Simulation summary

Within RS-DDH, C₂N₂O₆S₂ [C2/c] is found to have a computed energy gap of 7.19 eV.

ZrMoWO8 [Cm] (at 12 GPa) was studied in GW (G₀W₀@PBE), where its computed energy gap equals 4.42 eV.

Within DFT-HSE06, TaP₂ [P6/mmm] is found to have a computed energy gap of 0.00 eV.

In the lab, unstrained Sr2Ta2O7 (Cmcm) shows a band gap of 4.6 eV. Within MS2, Sr2Ta2O7 [C2/m] (on the lattice of Sr2Bi2O7) is found to have a computed energy gap of 4.41 eV.

Ga4PAsBiSb [Pm] (on the lattice of In4PAsBiSb) was studied in mBJ, where its computed energy gap equals 0.00 eV.

Within DFT-HSE06, MgMoN2 [P63/mmc] (+1.5% shear strain between [11-20] and [0001]) is found to have a computed energy gap of 1.23 eV.

PbHgSe₂ [I4̄2d] (cell parameters taken from CdHgSe₂) was studied in B1WC, where its computed energy gap equals 1.54 eV.

Within DFT-HSE06, LuSnO [P4/nmm] is found to have a computed energy gap of 0.00 eV.